Computed values

[LDA] trigonal AlGa3Y4N8 in P3m1: calculated E_gap = 1.22 eV
[rVV10] orthorhombic GaB3N2Sb2 in Pmm2: formation energy per atom = 0.49 eV per atom
[PBE] diamond-cubic Ge in Fd-3m (remark: without LO-TO splitting): ω_max(Γ) = 270 cm-1 [experiment: highest zone-centre phonon 300.5 cm⁻¹ (diamond cubic, 300 K, micro-Raman spectroscopy)]
[r2SCAN+rVV10] monoclinic Ti3HfSi4 in Pm: electronic density of states near the Fermi level (within about 0.2 eV) = 0.268 states/eV per atom